DFT results

We ran DFT-r2SCAN on orthorhombic CuLa (space group Cmcm, No. 63) and found that its cell volume per atom is 24.8 A^3/atom.
When orthorhombic silicon carbide (SiC) (space group Ama2, No. 40) is calculated with HISS, the N(E) within ~0.4 eV of EF is 0.126 states/eV per atom.
We ran HISS on tetragonal CMgNiRh₂ (space group P4/mmm, No. 123) and found that its softest optical mode frequency at q = 0 (negative if unstable) is 131.3 cm⁻¹.
When tetragonal HfSnTiW (space group P4mm, No. 99) is calculated with DFT-PBEsol, the E_form is -0.24 eV atom⁻¹.
We ran PET-OMAD-S+D3(BJ) (machine-learned potential) on rhombohedral Br₂ILa (space group R3̄m, No. 166) and found that its E_form is -1.70 eV atom⁻¹.
We ran DFT-r2SCAN on orthorhombic B₄MoZn (space group Immm, No. 71) and found that its cell volume per atom is 8.8 A^3/atom.
When orthorhombic AgBa₂ (space group Amm2, No. 38) is calculated with MS-B86bl, the N(E) within ~0.2 eV of EF is 0.914 states/eV per atom and the mean magnitude of the group velocity on the Fermi surface is 3.314 10⁵ m/s.
We ran DFT-PBEsol on tetragonal Mg₄O₇Zn₃ (space group I4/mmm, No. 139) (-4.5% biaxial strain in the (001) plane) and found that its softest optical mode frequency at q = 0 (negative if unstable) is 80.69 cm⁻¹.
When hexagonal molybdenum phosphide (+1% biaxial strain in the (0001) plane) is calculated with optB88-vdW, the computed energy band gap is 0.00 eV. As measured, unstrained MoP (P-6m2) has a band gap of 0 eV (a metal, no gap).
When tetragonal Ag₃Cu₂V (space group P4/mmm, No. 123) is calculated with DFT-PBEsol (remark: not the ground state; doubtful), the ρ is 9.720 g/cm^3, the average nearest-neighbor distance is 2.691 Å, the length of lattice vector a is 2.691 Å, the cell length c is 11.84 Å and the mean bond length between the Ag site and its 12 nearest neighbours is 2.724 Å.
We ran DFT-PBEsol on CaCu2In (space group Pmma) and found that its incompressibility is 67 GPa.
When rhombohedral F₆FeSn (space group R3̄, No. 148) is calculated with MS-PBEl, the largest atomic spin magnetic moment is 3.737 μ_B.
We ran SevenNet-l3i5 (machine-learned potential) on CaRhZn5 (space group P4/mmm) and found that its softest optical mode frequency at q = 0 (negative if unstable) is -34.33 cm⁻¹.
We ran SevenNet-0 (machine-learned potential) on hexagonal Ge₅Mg (space group P6̄2m, No. 189) and found that its softest optical mode frequency at q = 0 (negative if unstable) is -54.38 cm⁻¹.
We ran DFT-HSE06 on HgCd4STe4 (space group R3m) (+1.6% biaxial strain in the (0001) plane) and found that its computed energy band gap is 0.75 eV.
We ran DFT-HSE06 on tetragonal GaS₄SrTl (space group P4/nbm, No. 125) and found that its incompressibility is 33 GPa.
When tetragonal F₃K₂Na (space group I4/mmm, No. 139) is calculated with TM, the electron band mass is 0.55 m0.
We ran DFT-HSE06 on rhombohedral AsB₂Sb (space group R3m, No. 160) (-1.5% uniaxial strain along [1-100]) and found that its computed energy band gap is 1.05 eV.
When La6Pb3O2 (space group I4/mmm) is calculated with DFT-PBEsol, the E_form is -1.45 eV atom⁻¹.
We ran r2SCAN-L on AlB4N5 (space group R3m) (at 15 GPa) and found that its cell volume per atom is 6.5 A^3/atom.
We ran DFT-PBEsol on hexagonal CoPW (space group P6̄2m, No. 189) and found that its cell volume per atom is 11.9 A^3/atom.
When 1T-manganese diselenide is calculated with DFT-r2SCAN, the N(E) within ~0.2 eV of EF is 0.288 states/eV per atom, the mean magnitude of the group velocity on the Fermi surface is 4.464 10⁵ m/s, the spin polarisation in the vicinity of the Fermi level is 79.84 % and the largest atomic spin magnetic moment is 3.434 μ_B. In experiments on MnSe2 (cubic, Pa-3), the ordered moment is 5 μB (for Mn, 4.2 K).
When orthorhombic ordered Si₀.₅Ge₀.₅ (space group Imm2, No. 44) is calculated with DFT-PBEsol, the E_form is 0.01 eV atom⁻¹.
We ran DFT (LDA) on orthorhombic BiO₃Sb (space group Pna2₁, No. 33) (remark: doubtful: it includes the strain energy of another functional's geometry) and found that its ΔE_mix vs. Pccn Bi₂O₃ and Pccn Sb₂O₃ is -10.24 meV atom⁻¹.